First-principles data

At the r2SCAN level, Cd3TeO6 (P21/c) shows a net magnetic moment μ of 0.00 μB per atom.
According to HSE06, AgMgF₃ (R3̄c) has a volume of 12.2 Å³/atom.
At the r2SCAN+rVV10 level, L21 Ni₂TaGa shows a net magnetic moment μ of 0.00 μB per atom.
According to r2SCAN+D4, (PCl₃)(BrCl) (Cm) has a theoretical band gap E_g of 2.53 eV.
According to r2SCAN+D4, AgI (P6₃/mmc) has a volume of 28.9 Å³/atom. As measured, AgI (P6mm) has a volume of 34.45 Å³/atom (diffraction).
According to r2SCAN+U, elpasolite Rb₂NaFeF₆ has a volume of 15.1 Å³/atom. As measured, it has a volume of 15.15 Å³/atom (293 K, diffraction).
At the PBE level, Na₃BiO₃ (P1̄) shows a volume of 17.7 Å³/atom.
At the r2SCAN level, CaAu₂Ga₂ (P4/nmm) shows a volumetric mass density of 9.40 g cm⁻³, a formation energy ΔE_cp relative to the most competing phases of -23 meV atom⁻¹, a cohesive energy (E_coh) of 3.53 eV/atom and a DOS at the Fermi level of 0.36 per eV per atom.
According to r2SCAN+U, Cs₂NiFeO₄ (I4̄) has a volumetric mass density of 5.10 g cm⁻³ and a formation energy ΔE_cp relative to the most competing phases of 34 meV atom⁻¹.
According to HSE06, AgPtF₆ (P1̄) has a maximum magnetic moment on an individual atom of 0.63 μ_B, a magnetization of 0.00 T and an energy change from FM to the most stable non-FM ordering of 0.0 meV per magnetic atom.
At the r2SCAN level, Ce₃B₂N₄ (Immm) (non-spin-polarized) shows a volume of 12.8 Å³/atom. When Ce3B2N4 (Immm) is measured, the volume is 13.40 Å³/atom (diffraction).
According to r2SCAN+rVV10, BaCu₂GeS₄ (I222) has a theoretical band gap E_g of 0.76 eV. Experiment gives BaCu2GeS4 (trigonal) a band gap of 2.47 eV.
According to r2SCAN+rVV10, IrTeI (P3m1) has a volume of 27.9 Å³/atom.
At the PBEsol level, Heusler MgNi₂In shows a theoretical band gap E_g of 0.00 eV.
At the r2SCAN+rVV10 level, CsPbCl₃ (C2/c) shows a volumetric mass density of 4.15 g cm⁻³, a formation energy ΔE_cp relative to the most competing phases of 72 meV atom⁻¹ and a cohesive energy (E_coh) of 3.33 eV/atom. In the lab, CsPbCl3 (cubic perovskite, Pm-3m) shows a density of 4.168 g/cm³ (323 K, X-ray density).
At the HSE06 level, Li₂WO₄ (P2/c) shows a volume of 10.5 Å³/atom. Measurements on Li2WO4 (C2/c) find a volume of 10.36 Å³/atom (diffraction).
According to r2SCAN, LuAlF6 (Imma) has an E_f of -4.07 eV/atom.
At the PBE level, EuMo₂Si₂B₄ (Immm) shows a bulk modulus B of 178 GPa.
According to r2SCAN, PrSeS (P21/c) has a formation energy ΔE_cp relative to the most competing phases of 46 meV atom⁻¹.
At the r2SCAN level, Na₂BeF₄ (P3̄m1) shows a volume of 11.7 Å³/atom. Experiment gives Na2BeF4 (P21/c) a volume of 12.51 Å³/atom (diffraction).
At the r2SCAN level, PdPb (Pm3̄m) shows an E_f of -0.16 eV/atom.
At the r2SCAN+D4 level, PBr3 (Pnma) shows a volumetric mass density of 3.42 g cm⁻³ and a formation energy ΔE_cp relative to the most competing phases of -55 meV atom⁻¹. Experiment gives PBr3 (Pnma) a density of 3.47 g/cm³ (from unit cell).
At the r2SCAN+rVV10 level, SrCa₂Cl₆ (Immm) shows a theoretical volume deformation potential a_V of the bandgap of 0.77 eV, a band gap pressure coefficient of -17.8 meV per GPa and a theoretical direct-gap volume deformation potential a_V of 0.77 eV.
At the HSE06 level, NaBiHgF₆ (P3) shows a theoretical min. direct gap of 5.34 eV.